AlB₂N₂P (P3m1, #156); BLYP; mean atomic volume 10 Å3/atom
fcc scandium dihydride; LDA; mean density of states in a window of roughly ±0.2 eV centred on EF 0.232 states/eV per atom; mean Fermi speed 5.652 10⁵ m/s; elastic stiffness constant C44 85.76 GPa
AlBP2 (R3m), -1% uniaxial strain along [11-20]; PBEsol; strain energy 0.956 meV atom⁻¹; σ_uniaxial (tensile > 0) -1.819 GPa
boron nitride (F4̄3m, #216), under uniaxial strain of +2.4% in the [110] direction, other dimensions fixed; PET-OMat-S (machine-learned potential); strain energy 8.504 meV atom⁻¹; σ_uniaxial (tensile > 0) 19.23 GPa
RuIrCuAg (P4mm); PET-OMat-S (machine-learned potential); B0 172 GPa
TaZn₂ (Fd3̄m, #227); r2SCAN; mean atomic volume 15 Å3/atom
TiMoZrC (P63mc); PBEsol; volumetric mass density 6.892 g/cm³; mean NN distance 2.324 Å; a 3.017 Å; unit-cell edge length c 15.11 Å; ⟨dNN⟩ (Zr site, 12-fold coordination) 3.078 Å
ZrRuSi (F4̄3m, #216); PBEsol; volumetric mass density 6.779 g/cm³; mean NN distance 2.598 Å; a 6.000 Å; ⟨dNN⟩ (Zr site, 4-fold coordination) 2.598 Å
rock-salt sodium bromide; PBEsol; hole effective mass (harmonic mean over directions) 0.948 m_e; GH 12.51 GPa; modulus of elasticity (Hill average) 31.60 GPa; elastic stiffness constant C11 47.12 GPa; elastic stiffness constant C12 9.74 GPa; elastic stiffness constant C44 9.51 GPa [measured: shear modulus = 11 GPa (cubic, 293 K, polycrystal average from single-crystal data), Young's modulus = 29 GPa, C11 = 38.7 GPa (rock-salt, single crystal, 293 K), C12 = 9.86 GPa (NaCl type, single crystal, 4.2 K), C44 = 9.98 GPa (300 K)]
lead metaantimonate (P3̄1m, #162); HSE06@PBE; calculated electronic band gap 3.1 eV [measured: band gap = 3.54 eV (powder, UV-vis diffuse reflectance)]
fluorite-type PtSn₂; PBEsol; mean density of states in a window of roughly ±0.2 eV centred on EF 0.347 states/eV per atom; mean Fermi speed 8.809 10⁵ m/s; GH 27.09 GPa; modulus of elasticity (Hill average) 74.90 GPa; elastic stiffness constant C11 150.3 GPa; elastic stiffness constant C12 84.10 GPa
Hf₂ZrC₃ (I4/mmm, #139); rSCAN; mean density of states in a window of roughly ±0.2 eV centred on EF 0.114 states/eV per atom